IrPdZnGa in F-43m, No. 216 / r²SCAN / theoretical density: 12.98 g/cm³ / average nearest-neighbor distance: 2.622 angstrom / cell length a: 6.054 angstrom / average Ir-site bond length (8 nearest neighbors): 2.622 angstrom
KYIn2I6 in R3 / PBEsol / orientationally averaged electronic relative permittivity ε_r,∞: 4.763 / isotropically averaged refractive index n(λ → ∞): 2.182
CoGe2 in Cmce, +1.8% shear strain between [001] and [100] / mBEEF / computed band-gap energy: 0.00 eV; vs observed: unstrained CoGe2 (phase not stated): band gap = 0 eV (metallic, no gap)
In2Ga2STe3 in P3m1, -1.5% biaxial strain in the (0001) plane / TASK / computed lowest direct bandgap: 1.453 eV
CaPN in P21/m / PBEsol / mean atomic volume: 16.3 Å^3/atom
Li2InGaO4 in I-4, No. 82, under 6 GPa pressure / PBEsol / mean atomic volume: 11.0 Å^3/atom
Y2Ga2AlN5 in R-3m, No. 166 / PET-OMat-S (machine-learned potential) / mean atomic volume: 11.5 Å^3/atom
D022 VPt3 in I4/mmm / r2SCAN+rVV10 / formation enthalpy: -0.51 eV atom⁻¹; vs observed: formation enthalpy = -110 kJ/mol (direct synthesis calorimetry at 1473 K)